1. NaIO3 (#221): HISS calculated VBM–CBM gap 0.00 eV
2. K2TaAlO6 (#225): DFT-HSE06 calculated VBM–CBM gap 0.00 eV
3. FePd7 (#225): TM calculated VBM–CBM gap 0.00 eV
4. Zr2TiPd2Ni2As4 (#6), (001)-plane biaxial strain: +1.5%: DFT-PBEsol calculated VBM–CBM gap 0.00 eV
5. Mn4Pd4Ni (#139): DFT-r2SCAN calculated VBM–CBM gap 0.00 eV
6. wolframite-type MgMoO4: TPSS calculated VBM–CBM gap 2.53 eV; vs expt.: MgMoO4 (C2/m): optical gap = 4.97 eV (the energy at which the edge's Urbach tails converge, from 100 to 500 K, by optical absorption, on a single crystal)
7. C6H2B2Cl2Se4 (#2), (001)-plane biaxial strain: -1%: HSE06+D3(BJ) calculated VBM–CBM gap 3.85 eV
8. Ba2PtNiSb2 (#187): HSEsol calculated VBM–CBM gap 0.00 eV
9. La2Mo2Al2C (#12): DFT-PBEsol calculated VBM–CBM gap 0.00 eV
10. Ba3Sr3Pb2SbGe3 (#5): DFT-HSE06 calculated VBM–CBM gap 0.00 eV
11. BiMoN3 (Ama2), -1% uniaxial strain along [100]: DFT-PBEsol calculated VBM–CBM gap 0.53 eV
12. stannite-type Cu2CdSiTe4, under biaxial strain of +2.4% in the (110) plane, other dimensions fixed: DFT-HSE06 calculated VBM–CBM gap 1.10 eV
13. In2Al4N3As3 (#156), [0001]–[1-100] shear strain: +1.5%: DFT-HSE06 calculated VBM–CBM gap 0.00 eV
14. Sr4Hf3O10 (#139), under biaxial strain of +1% in the (110) plane, other dimensions fixed: DFT-HSE06 calculated VBM–CBM gap 5.22 eV
15. Au3Cu2 (R-3m): HSE12 calculated VBM–CBM gap 0.00 eV
16. HfMo6P4 (#187), pressure: 1.5 GPa: HSEsol calculated VBM–CBM gap 0.00 eV
17. POF (P21), +3.6% uniaxial strain along [001]: HSE06+D3 (remark: doubtful: the cell may not be fully relaxed) calculated VBM–CBM gap 5.43 eV
18. Ag2CuF4 (#64), (001)-plane biaxial strain: +1%: DFT-HSE06 calculated VBM–CBM gap 2.64 eV
19. ordered LaInO2I1.5Br0.5 (#107): OFR2 calculated VBM–CBM gap 0.78 eV
20. C7H8O2S (#2): r²SCAN+D3(BJ) calculated VBM–CBM gap 2.83 eV
21. Fe2CoMn3 (#10), pressure: 12 GPa: HSE12s calculated VBM–CBM gap 0.00 eV
22. Cs2KSbF6 (#225): LAK calculated VBM–CBM gap 4.53 eV
23. YSc3BN5 (#44): GW (G0W0@HSE06) calculated VBM–CBM gap 0.54 eV
24. Y2NiZn3 (Pmm2): r²SCAN-L calculated VBM–CBM gap 0.00 eV